Y2Ag5Si2 in P4/mmm (on the lattice of Y2Pd5Si2) was studied in vdW-DF-cx, where its DOS near EF (about ±0.2 eV) equals 0.502 states/eV per atom.
Within DFT (LDA), YZrSbO6 in #162 (remark: doubtful: it includes the strain energy of another functional's geometry) is found to have a total energy with respect to the P312-ordered phase of 9.057 meV/atom.
K2TaCl6 in #225 was studied in DFT (LDA), where its ΔEf equals -1.80 eV/atom. In the lab, it shows a formation enthalpy of -1684 kJ/mol (powder, 298.15 K, National Bureau of Standards evaluation of thermochemical measurements).
Ti3W in #71 was studied in DFT-PBEsol, where its S-wave velocity of the polycrystalline material equals 2.450 km/s and its Debye temperature (elastic) equals 323.9 K.
Pd5Si2 in C2/c (at 2 GPa) was studied in DFT-PBEsol, where its cell volume per atom equals 14.2 Å³/atom.
Within DFT-PBEsol, zinc-blende TaN in #216 is found to have a cell volume per atom of 13.1 Å³/atom. As measured, TaN (P6/mmm) has a volume of 11.28 Å³/atom (diffraction).
Within DFT-PBEsol, MnRhNiGa in #47 is found to have a total magnetic moment per atom of 1.11 μB/atom.
Within DD-RSH-CAM, CaSnI4 in C2/m is found to have a theoretical electronic band gap of 3.29 eV.
Rh3Co in Pm-3m (-0.75% uniaxial strain along [110]) was studied in PBEsol+DMFT, where its max. long-lived d moment (PM state) equals 0.786 μB, its instantaneous d-shell moment (maximum over sites) equals 1.681 μB and its m*/m_band equals 1.582.
Hf5FeZn4 in #123 was studied in DFT (LDA), where its total magnetic moment per atom equals 0.04 μB/atom.
Within DFT-r2SCAN, Nb5Mo in #164 is found to have a cell volume per atom of 17.5 Å³/atom.
Within rev-vdW-DF2, TiPt2S5Se in #156 is found to have a cell volume per atom of 19.2 Å³/atom.